formula & space group & case & theory & remark & calculated band gap [eV] & observed \\
\hline
Li2SbNbO6 & R-3 & - & GGA-PBEsol & - & 2.8 & - \\
TaVS5 & Pm & at 9 GPa & GGA-PBEsol & - & 0.0 & - \\
trigonal InGa$_2$Sb$_3$ & P3m1 & - & PW91 & - & 0.0 & - \\
alpha-SnSe & Pnma & +2.25% uniaxial strain along [010] & LDA & - & 0.4 & unstrained SnSe (Pnma): band gap = 0.88 eV (polycrystal, 95% dense, UV-Vis-NIR reflectance) \\
Li3N-type Na$_3$N & - & - & GGA-PBE & - & 0.0 & - \\
orthorhombic BaCaNb$_2$O$_6$ & Pmmm & on the lattice of BaCaTi2O6 & GGA-PBEsol & - & 0.0 & - \\
cubic LiMgF$_3$ & Pm$\bar{3}$m & - & LDA & - & 3.9 & - \\
Ti$_2$CSn MAX phase & - & +0.75% shear strain between [11-20] and [1-100] & GGA-PBEsol & - & 0.0 & - \\
trigonal CsRbCl$_2$ & P$\bar{3}$m1 & +3% biaxial strain in the (0001) plane & WC & - & 4.9 & - \\
MnAu3B2C2 & P-6m2 & - & LDA & - & 0.0 & - \\
tetragonal BaCaZr$_2$O$_6$ & P4/mmm & - & HSE06@PBE & - & 5.1 & - \\
Ti$_2$S$_3$Se & - & nanosheet, on the lattice of Mo2S3Se & GGA-PBE & - & 0.0 & - \\
tetragonal Hf$_2$ZrTiO$_8$ & I$\bar{4}$ & -1.2% biaxial strain in the (100) plane & HSE & - & 5.1 & - \\
Si4C3Ge & Pmm2 & - & GFN1-xTB (tight binding) & - & 0.0 & - \\
trigonal VW$_2$CN$_2$ & P3m1 & on the lattice of NbW2CN2 & GGA-PBE & - & 0.0 & - \\
hexagonal AlBN$_2$ & P$\bar{6}$m2 & - & HSE & - & 4.2 & - \\
SnSi5N8 & R-3m & - & HSE06@PBE & - & 3.8 & - \\
orthorhombic Li$_5$Cl$_4$Br & Immm & - & revPBE & - & 5.8 & - \\
ZnTiO3 & C2/m & - & PBE+D3(BJ) & - & 2.9 & ZnTiO3 (R-3): band gap = 3.1 eV \\
orthorhombic W$_2$MoN$_3$ & Amm2 & +2% biaxial strain in the (001) plane & r²SCAN & - & 0.0 & - \\
monoclinic WMo$_3$S$_3$Te$_5$ & Pm & +1.6% biaxial strain in the (001) plane & rev-vdW-DF2 & - & 0.5 & - \\
InGaAl₂Se₆ & Pm & +3% [001]/[010] shear strain & GGA-PBEsol & - & 0.8 & - \\
KI & Pm-3m & +0.8% biaxial strain in the (110) plane & HSE06@PBE & - & 4.3 & unstrained KI (rocksalt, Fm-3m): band gap = 6.0 eV \\
PbZnSSe & Pmm2 & - & PBE0@PBE & - & 1.7 & - \\
Ga2AlN3 & P3m1 & -1.5% biaxial strain in the (0001) plane & HSE06@PBE & - & 3.8 & Ga2AlN3 (alloy, P63mc): band gap = 4.09 eV (film, photoluminescence peak) \\
In$_2$PBr & - & nanosheet & HSE06@PBE & doubtful: the k-points may have missed a band edge, or a crossing of bands & 0.6 & - \\
orthorhombic MoSO$_6$ & Pmn2$_1$ & at 0.5 GPa & r²SCAN+rVV10 & - & 0.0 & - \\
2H-CuInO2 & P63/mmc & -0.8% biaxial strain in the (11-20) plane & GGA-PBE & - & 0.3 & - \\
Ba2LiScO4 & P4/mmm & -0.5% biaxial strain in the (001) plane & HSE & - & 3.1 & - \\
ScCu2GaO4 & P-3m1 & - & GGA-PBEsol & - & 1.2 & - \\
rhombohedral graphite (C) & - & +2% biaxial strain in the (0001) plane & r²SCAN+rVV10 & - & 0.0 & unstrained C (diamond, Fd-3m): band gap = 5.4 eV (0 K) \\
orthorhombic Hf$_2$ZrGeO$_8$ & Pmm2 & - & RPBE & - & 1.2 & - \\